SiH₃F₂NOS (P1̄) (0.5 GPa) was studied in HSE06+D3, where its lattice parameter a equals 5.413 angstrom, its b-axis length equals 6.777 angstrom, its cell parameter along the c axis equals 7.239 angstrom, its calculated density equals 1.840 g/cm³, its average distance from each atom to its closest neighbor equals 1.471 angstrom and its ⟨d⟩ from the Si site to its 3 NNs equals 1.474 angstrom. MgCdZn4Se6 (P3m1) was studied in HSE06, where its lattice parameter a equals 4.103 angstrom, its cell parameter along the c axis equals 20.22 angstrom, its calculated density equals 4.913 g/cm³, its average distance from each atom to its closest neighbor equals 2.488 angstrom, its shortest Mg–neighbor distance in the first coordination shell equals 2.536 angstrom and its distance from magnesium to the furthest atom in its first coordination sphere equals 2.576 angstrom. GaB₅P₆ (P3m1) was studied in r2SCAN, where its lattice parameter a equals 3.281 angstrom, its cell parameter along the c axis equals 16.58 angstrom, its calculated density equals 3.328 g/cm³, its average distance from each atom to its closest neighbor equals 2.001 angstrom, its shortest B–neighbor distance in the first coordination shell equals 1.962 angstrom and its distance from boron to the furthest atom in its first coordination sphere equals 2.003 angstrom. Within r2SCAN, Ca4As2HBr (R-3m) (R-3m order with 40% unlike pairs) is found to have a lattice parameter a of 4.303 angstrom, a cell parameter along the c axis of 38.30 angstrom, a calculated density of 3.173 g/cm³ and an average distance from each atom to its closest neighbor of 2.914 angstrom. Within r2SCAN, La₈Pd₂Se₂S₃O (C2/m) is found to have a lattice parameter a of 14.56 angstrom, a b-axis length of 8.215 angstrom, a cell parameter along the c axis of 8.400 angstrom, a calculated density of 6.385 g/cm³, an average distance from each atom to its closest neighbor of 2.868 angstrom and an angle β between the conventional lattice vectors a and c of 124.4 °. C₈H₆F₃NO (P1̄) was studied in r2SCAN+D3(BJ), where its lattice parameter a equals 4.948 angstrom, its b-axis length equals 6.967 angstrom, its calculated density equals 1.709 g/cm³, its average distance from each atom to its closest neighbor equals 1.177 angstrom, its shortest F–neighbor distance in the first coordination shell equals 1.344 angstrom and its distance from fluorine to the furthest atom in its first coordination sphere equals 1.355 angstrom. Within PBEsol, Bi₂Te₃ (Fdd2) (-1% (100) biaxial strain) is found to have a lattice parameter a of 13.52 angstrom, a b-axis length of 13.90 angstrom, a cell parameter along the c axis of 7.213 angstrom, a calculated density of 7.851 g/cm³, an average distance from each atom to its closest neighbor of 3.037 angstrom and a shortest Bi–neighbor distance in the first coordination shell of 2.996 angstrom. Measurements on unstrained Bi2Te3 (trigonal, R-3m) find a density of 7.86 g/cm³. C₇H₈S (P2₁) (+3.6% (010) biaxial strain) was studied in r2SCAN+D3(BJ), where its lattice parameter a equals 5.683 angstrom, its b-axis length equals 4.632 angstrom, its cell parameter along the c axis equals 12.90 angstrom, its calculated density equals 1.223 g/cm³, its average distance from each atom to its closest neighbor equals 1.137 angstrom and its shortest H–neighbor distance in the first coordination shell equals 1.083 angstrom. Within HSE06, NaTiSe₄ (P2₁/c) (+1% (010) biaxial strain) is found to have a lattice parameter a of 13.18 angstrom, a b-axis length of 7.331 angstrom, a cell parameter along the c axis of 13.22 angstrom, a calculated density of 4.192 g/cm³, an average distance from each atom to its closest neighbor of 2.482 angstrom and a shortest Na–neighbor distance in the first coordination shell of 2.988 angstrom. Within r2SCAN, Ta11Cr (Cmmm) (-0.8% biaxial strain in the (100) plane) is found to have a lattice parameter a of 4.679 angstrom, a b-axis length of 13.77 angstrom, a cell parameter along the c axis of 6.506 angstrom, a calculated density of 16.19 g/cm³, an average distance from each atom to its closest neighbor of 2.772 angstrom and a shortest Cr–neighbor distance in the first coordination shell of 2.719 angstrom. K2NiF4-type Ca₂GeO₄ was studied in HSE06, where its lattice parameter a equals 3.734 angstrom, its cell parameter along the c axis equals 11.72 angstrom, its calculated density equals 4.406 g/cm³, its average distance from each atom to its closest neighbor equals 1.987 angstrom, its shortest Ca–neighbor distance in the first coordination shell equals 2.267 angstrom and its distance from calcium to the furthest atom in its first coordination sphere equals 2.646 angstrom. Measurements on it find a = 3.7, c = 11.88 Å (K2NiF4 type, 298 K, X-ray powder diffraction) and a density of 4.42 g/cm³ (K2NiF4 type, 298 K, X-ray density, X-ray powder diffraction). PtTa2S4Se2 (C2/m) (-1.2% uniaxial strain along [010]) was studied in r2SCAN+D3(BJ), where its lattice parameter a equals 12.23 angstrom, its b-axis length equals 3.267 angstrom, its cell parameter along the c axis equals 9.981 angstrom, its calculated density equals 7.749 g/cm³, its average distance from each atom to its closest neighbor equals 2.421 angstrom and its shortest S–neighbor distance in the first coordination shell equals 2.326 angstrom. Within PBE+U, CuPdFeF₆ (P4₂nm) is found to have a lattice parameter a of 4.930 angstrom and a cell parameter along the c axis of 9.794 angstrom. NiAu₂CuSn₄ (C2/m) was studied in r2SCAN, where its lattice parameter a equals 12.86 angstrom, its b-axis length equals 4.162 angstrom, its cell parameter along the c axis equals 7.257 angstrom, its calculated density equals 10.26 g/cm³, its average distance from each atom to its closest neighbor equals 2.623 angstrom and its angle β between the conventional lattice vectors a and c equals 124.3 °. SbPOCl₈ (Pnma) (0.5 GPa) was studied in r2SCAN+D3(BJ), where its lattice parameter a equals 16.06 angstrom, its b-axis length equals 7.880 angstrom, its cell parameter along the c axis equals 8.726 angstrom, its calculated density equals 2.720 g/cm³, its average distance from each atom to its closest neighbor equals 2.074 angstrom and its shortest Sb–neighbor distance in the first coordination shell equals 2.162 angstrom. In the lab, SbPOCl8 (Pnma) shows a = 16.42, b = 8.06, c = 8.93 Å (diffraction, on the paper's own axes). Within PBEsol, NaCl₃ (R3̄m) (remark: doubtful) is found to have a lattice parameter a of 4.365 angstrom. Within HSE06+D3, ordered In₀.₂₅Al₀.₇₅S (P6₃mc) (+2% (0001) biaxial strain) is found to have a lattice parameter a of 3.695 angstrom, a cell parameter along the c axis of 32.28 angstrom, a calculated density of 2.819 g/cm³, an average distance from each atom to its closest neighbor of 2.379 angstrom, a shortest Al–neighbor distance in the first coordination shell of 2.342 angstrom and a distance from aluminum to the furthest atom in its first coordination sphere of 2.577 angstrom. cubic perovskite CsCaH₃ was studied in r2SCAN, where its lattice parameter a equals 4.608 angstrom, its calculated density equals 2.988 g/cm³ and its average distance from each atom to its closest neighbor equals 2.495 angstrom. In the lab, CsCaH3 (Pm-3m) shows a = 4.617 Å (powder diffraction). V₂MoGe₂ (P4/mbm) (+2% (110) biaxial strain) was studied in r2SCAN, where its lattice parameter a equals 6.606 angstrom, its cell parameter along the c axis equals 3.373 angstrom, its calculated density equals 7.745 g/cm³, its average distance from each atom to its closest neighbor equals 2.521 angstrom, its shortest Mo–neighbor distance in the first coordination shell equals 2.540 angstrom and its distance from molybdenum to the furthest atom in its first coordination sphere equals 2.594 angstrom. MnAu₄Mg₃ (I4/mmm) (+2.25% (001) biaxial strain) was studied in PBEsol, where its lattice parameter a equals 4.661 angstrom, its cell parameter along the c axis equals 12.48 angstrom, its calculated density equals 11.22 g/cm³, its average distance from each atom to its closest neighbor equals 2.788 angstrom, its shortest Au–neighbor distance in the first coordination shell equals 2.782 angstrom and its distance from gold to the furthest atom in its first coordination sphere equals 3.296 angstrom. Within r2SCAN, ordered GaAs₀.₂₅Sb₀.₇₅ (I4̄2m) is found to have a lattice parameter a of 6.019 angstrom, a cell parameter along the c axis of 12.02 angstrom, a calculated density of 5.484 g/cm³ and an average distance from each atom to its closest neighbor of 2.546 angstrom. Within PBEsol, In₂AlGaSe₄ (P1) (+0.8% (010) biaxial strain) is found to have a lattice parameter a of 6.216 angstrom, a b-axis length of 6.277 angstrom, a cell parameter along the c axis of 6.897 angstrom, a calculated density of 5.118 g/cm³, an average distance from each atom to its closest neighbor of 2.573 angstrom and a shortest Al–neighbor distance in the first coordination shell of 2.409 angstrom. CTe₂ (Pbcn) was studied in HSE06+D3, where its lattice parameter a equals 6.620 angstrom, its b-axis length equals 8.581 angstrom, its cell parameter along the c axis equals 8.152 angstrom, its calculated density equals 3.833 g/cm³, its average distance from each atom to its closest neighbor equals 1.896 angstrom and its shortest C–neighbor distance in the first coordination shell equals 1.896 angstrom. Hf₄Ru₃Zn (P4/mmm) (6 GPa) was studied in r2SCAN, where its lattice parameter a equals 3.205 angstrom, its cell parameter along the c axis equals 12.88 angstrom, its calculated density equals 13.59 g/cm³, its average distance from each atom to its closest neighbor equals 2.772 angstrom, its shortest Ru–neighbor distance in the first coordination shell equals 2.764 angstrom and its distance from ruthenium to the furthest atom in its first coordination sphere equals 2.783 angstrom.